When EuGd2Se4 (space group I-42d) is calculated with DFT-r2SCAN, the formation energy per atom is -2.19 eV/atom.

When Ba7Mo4O19 (space group C2/m) is calculated with r²SCANh, the formation energy per atom is -2.79 eV/atom.

We ran DFT-r2SCAN on LiGa (space group Fd-3m) and found that its formation energy per atom is -0.37 eV/atom. Experimentally, it has a formation enthalpy of -69 kJ/mol (by direct reaction calorimetry).

We ran r²SCAN+D4 on beta′-As2Te3 (space group P21/m) and found that its formation energy per atom is 0.01 eV/atom. Measurements on As2Te3 (C2/m) find a formation enthalpy of -9 kcal/mol (298 K).

We ran DFT-HSE06 on Sr$_6$YGa(BO$_3$)$_6$ (space group R$\bar{3}$) and found that its formation energy per atom is -2.91 eV/atom.

We ran HSE06+D3 on chalcopyrite CdGeAs$_2$ and found that its formation energy per atom is -0.09 eV/atom. Experiment gives it a formation enthalpy of -64.8 kJ/mol.

We ran HSEsol on BaCaGa$_4$O$_8$ (space group Imm2) and found that its formation energy per atom is -2.40 eV/atom.

When Ca2Nb2O7 (space group Cmcm) is calculated with r²SCANh, the formation energy per atom is -3.17 eV/atom. In experiments on Ca2Nb2O7 (P21), the formation enthalpy is -3346 kJ/mol (298.15 K).